Calculated properties

| compound | space group | method | average volume per atom [Å^3/atom] | expt. |
|---|---|---|---|---|
| Mg$_2$Ga | P$\bar{6}$2c, No. 190 | r2SCAN | 19.7 | volume 20.15 Å³/atom (diffraction) |
| Pb(IO3)2 | P-3 | r2SCAN+rVV10 | 15.7 | - |
| Ba3AuH5 | P63/mmc | r2SCAN | 20.1 | - |
| α-anhydrous cadmium sulfate | Pmn2$_1$, No. 31 | r2SCAN+rVV10 | 12.0 | volume 12.12 Å³/atom (diffraction) |
| BaThIr$_7$ | R$\bar{3}$m, No. 166 | PBE | 18.9 | - |
| strontium orthoborate (Sr$_3$(BO$_3$)$_2$) | R$\bar{3}$c, No. 167 | r2SCAN | 13.5 | volume 13.48 Å³/atom (diffraction) |
| Cu2HfI6 | P-3 | rev-vdW-DF2 | 33.9 | - |
| Pb(AsF$_6$)F$_3$ | C2/c, No. 15 | r2SCAN | 13.9 | - |
| OsIr | Pmma, No. 51 | r2SCAN | 14.1 | - |
| DyCuAs$_2$ | P4/nmm, No. 129 | r2SCAN | 18.5 | volume 18.57 Å³/atom (295 K, diffraction) |
| MoReP | Pnma, No. 62 | r2SCAN | 14.0 | - |
| MgMo4B4 | P-4m2 | r2SCAN+rVV10 | 11.3 | - |
| Na$_2$CaCl$_4$ | Pbam, No. 55 | PBEsol | 24.4 | - |
| BaSrZr$_2$O$_6$ | Fm$\bar{3}$m, No. 225 | r2SCAN+rVV10 | 14.5 | - |
| PdV2Se6 | C2/m | r2SCAN+rVV10 | 20.3 | - |
| Mn$_3$Fe$_6$Ga$_3$Ge$_2$ | P$\bar{6}$m2, No. 187 | r2SCAN | 13.9 | - |
| K$_2$Hf$_3$Se$_6$ | C2/m, No. 12 | PBE | 27.4 | - |
| MgPoO3 | R-3 | r2SCAN | 12.9 | - |
| wurtzite GaP | P63mc | r2SCAN+rVV10 | 20.1 | GaP (F-43m): volume 20.24 Å³/atom (diffraction) |
| K$_3$MgH$_5$ | P4/mmm, No. 123 | r2SCAN | 17.1 | - |
| Mo4TcP5 | Amm2 | r2SCAN | 14.3 | - |
| dicesium telluride (Cs$_2$Te) | Pnma, No. 62 | r2SCAN+rVV10 | 48.5 | - |
| Hf$_2$RhAu | P4/nmm, No. 129 | r2SCAN | 18.3 | - |
| Ba2As2O7 | Pnma | r2SCAN | 17.9 | - |